Calculated properties

At the r2SCAN meta-GGA level, tetragonal Li₃PSe₄ in I4̄2m (remark: without LO-TO splitting) shows a highest Γ-point phonon frequency of 433 cm⁻¹. According to HSE06 hybrid DFT, Rb4Na2PAs in P-6m2 (remark: without LO-TO splitting) has a highest Γ-point phonon frequency of 161 cm⁻¹. According to r2SCAN+rVV10, orthorhombic Pb₃CdSSe₃ in Imm2 ((001)-plane biaxial strain: -1%) (remark: without LO-TO splitting) has a highest Γ-point phonon frequency of 216 cm⁻¹. According to PET-OMAD-S (machine-learned potential), monoclinic YCs₂BiSeS₃ in Pm (remark: without LO-TO splitting) has a highest Γ-point phonon frequency of 243 cm⁻¹. At the r2SCAN meta-GGA level, rhombohedral CsAuF₆ in R3̄m ((0001)-plane biaxial strain: -0.5%) (remark: without LO-TO splitting) shows a highest Γ-point phonon frequency of 628 cm⁻¹. Experiment gives unstrained CsAuF6 (R-3) a highest zone-centre phonon of 640 cm⁻¹ (powder, infrared absorption). At the r2SCAN meta-GGA level, monoclinic In₂BiSbSe₄ in P2/m ((001)-plane biaxial strain: -0.8%) (remark: without LO-TO splitting) shows a highest Γ-point phonon frequency of 138 cm⁻¹. According to SevenNet-l3i5 (machine-learned potential), orthorhombic MgHfAg₄ in Cmmm (remark: without LO-TO splitting) has a highest Γ-point phonon frequency of 219 cm⁻¹. According to PET-OMat-S (machine-learned potential), hexagonal Ru₃Zn in P6̄m2 ((101̄0)-plane biaxial strain: +1%) (remark: without LO-TO splitting) has a highest Γ-point phonon frequency of 275 cm⁻¹.